{"formula": "AlInGa2As4", "sg": "P-4m2", "xc": "PBEsol", "lattice parameter along the a axis [Å]": 4.090, "unit cell dimension c [Å]": 23.14, "ρ_calc [g cm⁻³]": 4.983, "nearest-neighbor distance averaged over all atoms [Å]": 2.488, "shortest bond length from As to its first coordination sphere [Å]": 2.470, "largest As–ligand distance in the first coordination shell [Å]": 2.600}
{"formula": "cubic GeTiO3", "xc": "PBE", "G_VRH [GPa]": 83.54, "aggregate Young's modulus Y (VRH) [GPa]": 217.2, "elastic constant C11 [GPa]": 309.7, "elastic constant C12 [GPa]": 117.2, "elastic constant C44 [GPa]": 76.00}
{"formula": "ordered GeS1.5Se0.5", "case": "sheet", "xc": "MS2", "remark": "doubtful", "CBM depth below vacuum [eV]": 5.50}
{"formula": "ordered GeHf0.5Zr0.5O3", "sg": "No. 99", "xc": "SevenNet-0 (machine-learned potential)", "remark": "without LO-TO splitting", "highest-frequency Γ mode without LO–TO splitting [cm-1]": 790}
{"formula": "ordered W0.5Mo0.5S2", "sg": "No. 164", "case": "-0.5% equibiaxial strain in (0001)", "xc": "PBE+D3(BJ)", "remark": "without LO-TO splitting", "highest-frequency Γ mode without LO–TO splitting [cm-1]": 470}
{"formula": "InN", "xc": "LAK", "calculated min. direct gap [eV]": 0.241, "measured": "band gap = 0.7 eV (300 K, direct)"}
{"formula": "Li2SeO4", "sg": "No. 63", "xc": "MACE-MPA-0 (machine-learned potential)", "bulk elastic modulus [GPa]": 54}
{"formula": "Sn2Mn3Sc3", "sg": "No. 187", "xc": "MACE-MPA-0 (machine-learned potential)", "bulk elastic modulus [GPa]": 48}
{"formula": "VTa2Si6", "sg": "No. 21", "xc": "PBEsol", "V/N [Å³ per atom]": 13.8}
{"formula": "rock-salt AgF", "sg": "Fm-3m", "xc": "SCAN", "V/N [Å³ per atom]": 14.7, "measured": "volume = 14.89 Å³/atom (diffraction)"}
{"formula": "PbSe", "case": "sheet, biaxial in-plane strain ε = +2.4%", "xc": "HSE06@PBE", "calculated min. direct gap [eV]": 1.744}
{"formula": "ZnSn2O3", "sg": "No. 99", "xc": "HSE06@PBE", "calculated E_gap [eV]": 1.81}